NiPdSe<sub>4</sub> (P2/m) was studied in r2SCAN+rVV10, where its formation enthalpy equals -0.32 eV per atom. Within r2SCAN+rVV10, CsCm2Br6 (P-31m) is found to have a formation enthalpy of -1.92 eV per atom. Hf2ZrNiIr2Al3 (Amm2) was studied in r2SCAN, where its formation enthalpy equals -0.90 eV per atom. Within r2SCAN, La9InGe3S21 (R3) is found to have a formation enthalpy of -1.89 eV per atom. Within r2SCAN, ScZrMo4 (F-43m) is found to have a formation enthalpy of -0.06 eV per atom. Within r2SCAN+rVV10, C<sub>16</sub>H<sub>36</sub>Ag<sub>2</sub>N<sub>4</sub>O<sub>5</sub> (C2) is found to have a formation enthalpy of -0.33 eV per atom. Within r2SCAN, CrPa8S17 (C2/m) is found to have a formation enthalpy of -1.86 eV per atom. Li<sub>5</sub>I<sub>4</sub>Br (P3m1) was studied in r2SCAN+rVV10, where its formation enthalpy equals -1.43 eV per atom. Within r2SCAN+rVV10, cadmium selenide (I4/m) is found to have a formation enthalpy of -0.59 eV per atom. Experiment gives CdSe (α, P63mc) a formation enthalpy of -143.1 kJ/mol (298 K). BiMnSe<sub>2</sub>Br (C2/m) was studied in r2SCAN+rVV10, where its formation enthalpy equals -0.78 eV per atom. Within r2SCAN, CuAuSe4 (P2/c) is found to have a formation enthalpy of -0.11 eV per atom. Within r2SCAN+rVV10, Tl<sub>3</sub>La<sub>2</sub>NdTe<sub>6</sub> (C2/m) is found to have a formation enthalpy of -1.30 eV per atom. CaAg<sub>4</sub>In<sub>2</sub> (R-3m) was studied in r2SCAN, where its formation enthalpy equals -0.16 eV per atom. C<sub>6</sub>H<sub>16</sub>B<sub>10</sub> (P-1) was studied in r2SCAN+rVV10, where its formation enthalpy equals -0.10 eV per atom. Within r2SCAN, Sc<sub>2</sub>Pt<sub>2</sub>Ag (P4/mbm) is found to have a formation enthalpy of -1.00 eV per atom. Within r2SCAN, HfZr2Ni4P4 (Pm) is found to have a formation enthalpy of -1.05 eV per atom. Ba2AuSi3 (Fmmm) was studied in r2SCAN, where its formation enthalpy equals -0.66 eV per atom. La<sub>2</sub>AgSnSe<sub>5</sub> (Cmc2<sub>1</sub>) was studied in r2SCAN+rVV10, where its formation enthalpy equals -1.40 eV per atom. Fe<sub>6</sub>B<sub>2</sub>P (Immm) was studied in r2SCAN, where its formation enthalpy equals -0.17 eV per atom. Within r2SCAN+rVV10, La4Bi3Se (P2/c) is found to have a formation enthalpy of -1.53 eV per atom. Within r2SCAN+rVV10, BaGe<sub>3</sub>Se<sub>4</sub> (Pm) is found to have a formation enthalpy of -0.72 eV per atom. Within r2SCAN, Ca<sub>3</sub>In<sub>2</sub>N<sub>4</sub> (C2/c) is found to have a formation enthalpy of -0.63 eV per atom. Sc<sub>2</sub>ZrN<sub>2</sub> (R-3m) was studied in r2SCAN, where its formation enthalpy equals -1.69 eV per atom. Within r2SCAN, LaMg<sub>2</sub>Ir (Cmcm) is found to have a formation enthalpy of -0.50 eV per atom. KNa<sub>2</sub>RhH<sub>6</sub> (P-3m1) was studied in r2SCAN, where its formation enthalpy equals -0.38 eV per atom. Within r2SCAN+rVV10, SrInI<sub>3</sub> (Cmcm) is found to have a formation enthalpy of -1.35 eV per atom. MgPt<sub>4</sub>Zn<sub>3</sub> (I4/mmm) was studied in r2SCAN, where its formation enthalpy equals -0.71 eV per atom. Within r2SCAN, DyTiO<sub>3</sub>Cl (C2/m) is found to have a formation enthalpy of -3.42 eV per atom. Mn<sub>2</sub>Fe<sub>3</sub>Ti(PO<sub>4</sub>)<sub>6</sub> (P1) was studied in r2SCAN+U, where its formation enthalpy equals -2.36 eV per atom. YNiAl<sub>4</sub> (Cmcm) was studied in r2SCAN, where its formation enthalpy equals -0.58 eV per atom. In the lab, it shows a formation enthalpy of -327 kJ/mol (high-temperature direct synthesis calorimetry). Within r2SCAN+rVV10, AgAsS2 (P21/c) is found to have a formation enthalpy of -0.10 eV per atom. 4H-Ge (P63/mmc) was studied in r2SCAN, where its formation enthalpy equals 0.01 eV per atom.